Calculated properties

Task: estimate the DFT-LDA result for YTaO4 [P-4m2].
Answer: calculated smallest direct gap 2.823 eV
As measured, YTaO4 (C2/c) has a band gap of 5.0 eV (transmittance).

Q: What does HSE06 hybrid DFT give for a nanosheet of MoSSe (uniaxial strain of +2.4% parallel to the shortest primitive vector)?
A: The calculated smallest direct gap is 1.917 eV.

Task: estimate the PBE0@PBE result for Si6GeC5 [P31m] (under uniaxial strain of -1.5% in the [11-20] direction).
Answer: calculated smallest direct gap 2.759 eV

Task: estimate the GGA-PBEsol result for GaAlN2 [P3m1] (+2% (0001) biaxial strain).
Answer: calculated smallest direct gap 2.595 eV

Task: estimate the GW (G0W0@PBE) result for InGaS2 [P-6m2].
Answer: calculated smallest direct gap 1.828 eV

Task: estimate the GGA-PBEsol result for Hf2ZrTiO8 [C222] (+0.5% (001) biaxial strain).
Answer: calculated smallest direct gap 3.014 eV

Task: estimate the GGA-PBEsol result for ScAlN2 [P-3m1] (+3.6% shear, axes [1-100] and [0001]).
Answer: calculated smallest direct gap 1.216 eV

Q: What does r2SCAN+SOC give for SiGe7 [Pmm2]?
A: The calculated smallest direct gap is 0.295 eV.

Q: What does LDA (VWN) give for AgTlI2 [I4/mcm] (+0.5% (001) biaxial strain)?
A: The calculated smallest direct gap is 1.168 eV.

Q: What does HSE06@PBE give for Si5Ge7P16 [P1]?
A: The calculated smallest direct gap is 0.918 eV.

Task: estimate the HSEsol result for Cd3SeTe2 [Imm2].
Answer: calculated smallest direct gap 1.222 eV

Task: estimate the GW (G0W0@PBE) result for GaAl3P2As2 [Pm].
Answer: calculated smallest direct gap 2.080 eV

Q: What does GGA-PBEsol give for MgCdS2 [P3m1] (-1% uniaxial strain along [11-20])?
A: The calculated smallest direct gap is 1.869 eV.

Q: What does GW (G0W0@PBE) give for LiAlS2 [R3m] (on the lattice of LiAlSe2)?
A: The calculated smallest direct gap is 2.944 eV.

Q: What does GGA-PBEsol give for YLuSi2O7 [C2]?
A: The calculated smallest direct gap is 4.625 eV.

Task: estimate the HSE06@PBE result for Ca2AlTaO6 [I4/m] (under uniaxial strain of -3% in the [100] direction).
Answer: calculated smallest direct gap 5.909 eV